## hexagonal ZnTe [P6_3mc, No. 186]
MACE-MPA-0 (machine-learned potential) results
V/N: 29.9 Å³ per atom
lab value: ZnTe (F-43m): volume = 28.22 Å³/atom (diffraction)

## orthorhombic GeSi2O6 [C222, No. 21]
MACE-MPA-0+D3(BJ) (machine-learned potential) results
V/N: 14.6 Å³ per atom

## NbW4 [Fmmm], -1% uniaxial strain along [010]
PET-OMat-S (machine-learned potential) results
V/N: 16.5 Å³ per atom

## tetragonal Hg4CdS5 [I-4m2, No. 119], +3% [110] uniaxial strain
PET-OMat-S (machine-learned potential) results
V/N: 26.9 Å³ per atom

## trigonal AlAg2Co [P3m1, No. 156], P = 10 GPa
EAM (force field) results
V/N: 14.4 Å³ per atom

## monoclinic SiO2 [C2/c, No. 15], -1.5% [001] uniaxial strain
PET-MAD-S 1.6+D3(BJ) (machine-learned potential) results
V/N: 13.5 Å³ per atom
lab value: unstrained SiO2 (C2/c): volume = 17.22 Å³/atom (diffraction)

## rock-salt AlP
GFN1-xTB (tight binding) results
V/N: 17.4 Å³ per atom

## trigonal Al2Nb3Ti3C4 [P3m1, No. 156], -1% [11-20] uniaxial strain
PET-MAD-S 1.6 (machine-learned potential) results
V/N: 12.9 Å³ per atom

## Ta3Ni8Al [R3m]
PBEsol results
V/N: 12.3 Å³ per atom

## orthorhombic VTiSi2 [Immm, No. 71]
PET-MAD-S 1.6 (machine-learned potential) results
V/N: 13.6 Å³ per atom

## hexagonal Ni2In [P63/mmc], at 2.5 GPa
CHGNet 0.3.0 (machine-learned potential) results
V/N: 13.8 Å³ per atom
lab value: Ni2In (P63/mmc) at ambient pressure: volume = 13.56 Å³/atom (diffraction)

## rhombohedral ScTiO3 [R3c, No. 161]
PBEsol results
V/N: 10.8 Å³ per atom

## tetragonal MoWSi4 [P4/mmm, No. 123]
PBE results
V/N: 13.7 Å³ per atom

## half-Heusler BiNiSc
LDA results
V/N: 19.0 Å³ per atom

## cubic PbMg4SiO8 [F-43m, No. 216], biaxially strained by +2% in the (111) plane
PBEsol results
V/N: 11.0 Å³ per atom

## SrHfO3 [P4/mbm], +0.75% uniaxial strain along [110]
CHGNet 0.3.0+D3(BJ) (machine-learned potential) results
V/N: 13.8 Å³ per atom

## hexagonal Sn3NbS8 [P-6m2, No. 187]
PBE+D3(BJ) results
V/N: 20.9 Å³ per atom

## CuPt-ordered GaAlAs2 [R3m], -3% uniaxial strain along [0001]
CHGNet 0.3.0 (machine-learned potential) results
V/N: 23.5 Å³ per atom

## rhombohedral Li2ClI [R-3m, No. 166], biaxially strained by -2.4% in the (10-10) plane
LDA results
V/N: 19.4 Å³ per atom

## monoclinic Al2GaInO6 [Cm, No. 8]
LDA results
V/N: 10.7 Å³ per atom

## cubic In4PN3 [P-43m, No. 215]
PET-OMAD-S (machine-learned potential) results
V/N: 17.7 Å³ per atom

## hexagonal AlInZr4C2 [P-6m2, No. 187]
PBE results
V/N: 18.0 Å³ per atom

## Si5GeP8 [Pm], -1.5% biaxial strain in the (010) plane
PBE results
V/N: 20.2 Å³ per atom

## orthorhombic ZnMgO2 [Pmn2_1, No. 31], +1.5% [001] uniaxial strain
rigid-ion Morse (force field) results
V/N: 11.9 Å³ per atom